Calculated properties

Mn2Co5Ir13 (0001) (R3m), slab: large by learned potential, on a structure that it relaxed and DFT didn't → N adsorption energy from a machine-learned potential (geometry optimized with that potential, not DFT) -0.52 eV, O adsorption energy from a machine-learned potential (geometry optimized with that potential, not DFT) 0.58 eV, MLIP-predicted adsorption energy difference (N minus O) at the MLIP-optimized geometry without DFT reoptimization -1.10 eV
Sm2ScAu3Sb4 (I-42d) by r2SCAN → K0 86 GPa
Sb2AsSe2 (C2/m) by r²SCAN+D4 → modulus of elasticity in shear 18 GPa, E 46 GPa
NiZnSi (P4/nmm) by r2SCAN → K0 129 GPa
Re3Co (010) (Pmmn) by RPBE → N adsorption energy (RPBE) -1.22 eV
B2 TiCo (221) by r2SCAN → surface energy 2.63 J/m²
ordered Ta0.75Nb0.25N (P-6m2) by r2SCAN → D_calc 13.30 g/cm^3, E_hull (compound itself excluded from the hull) 20 meV atom⁻¹, E_coh 7.52 eV per atom, DOS at EF 0.03 per eV per atom
Mo3NiPt2 (Pmma) by PBEsol, quasi-harmonic to first order → average linear thermal expansion coefficient at 300 K (PBEsol) 7.0 10⁻⁶/K, PBEsol mean coefficient of linear thermal expansion (CLTE) between 300 and 1000 K 7.4 10⁻⁶/K, average Grüneisen parameter at 300 K (PBEsol) 2.16, PBEsol thermal pressure coefficient at 300 K 6.02 MPa/K
Y5Pt2In4 (Pbam) by r2SCAN → magnetization M 0.00 μB per atom
GaNb3O9 (Pmc2_1) by r2SCAN → E_form -2.65 eV per atom
DyICl2 (C2/m) by r²SCAN+rVV10 (remark: 4f levels left out) → calculated minimum direct energy gap 3.97 eV
Sb3O4F7 (P2_1/m) by HSE06 → calculated minimum direct energy gap 3.74 eV, calculated fundamental gap including spin–orbit effects 3.40 eV
CsLi4AlAs2S (010) (Cmce) by HSE06, as a correction to r²SCAN+rVV10 → ionisation potential at the HSE06 level 1.21 eV, EA (HSE06) -0.87 eV
strontium oxide (SrO) (P6_3/mmc) by HSE06 → calculated energy gap 4.78 eV [observed: SrO (Fm-3m): band gap 5.8 eV]
VSbO3 (Pnma) by HSE06 → calculated energy gap 1.55 eV
RbInTeSe (R3m) by r²SCAN+rVV10 → volume 31.8 Å³/atom
Mn4SiP3 (Pm) by r2SCAN → volume 12.6 Å³/atom
Ca7Mn8Si17O48 (P1) by r²SCAN+U → modulus of elasticity in shear 55 GPa, E 138 GPa
stishovite (SiO2) (P42/mnm) by HSE06 → calculated minimum direct energy gap 7.65 eV [observed: optical gap 8.75 eV (single crystal, 290 K, optical absorption threshold)]
RbBiO2 (C2/c) by r2SCAN → volume 21.4 Å³/atom
tin diselenide (SnSe2) (Pnma) by r²SCAN+rVV10 → D_calc 5.85 g/cm^3, E_hull (compound itself excluded from the hull) 81 meV atom⁻¹, E_coh 3.32 eV per atom [observed: SnSe2 (P-3m1): cohesive energy 3.03 eV per atom (heats of formation); SnSe2 (trigonal, P-3m1): density 6.01 g/cm³]
WO3 (P21/c) by r²SCAN+U → K0 104 GPa
Ag2MgSiSe3S (Cm) by HSE06 → calculated energy gap 1.95 eV
CuBe3AlO5 (11-20) (P3m1) by r2SCAN → surface energy 1.54 J/m²
Sr3GeO5 (Pa-3) by r²SCAN+rVV10 → D_calc 5.05 g/cm^3, E_hull (compound itself excluded from the hull) 25 meV atom⁻¹, E_coh 5.52 eV per atom
Fe2RhO3(BO3) (Pm) by r²SCAN+U → K0 188 GPa
Cs2GaAsS (C2/m) by HSE06+D3 → calculated energy gap 2.64 eV
BaSiP2 (I4/mcm) by r²SCAN+rVV10 → volume 23.2 Å³/atom
manganese orthogermanate (Mn2GeO4) (Imma), (120) surface plane by r²SCAN+U → surface energy 0.99 J/m²
Ca2WTeO8 (P2) by r2SCAN → volume 13.0 Å³/atom
SrHf2ZrN4 (R-3m) by r2SCAN → K0 212 GPa
LaLu(BO3)2 (R-3) by r2SCAN → calculated energy gap 5.14 eV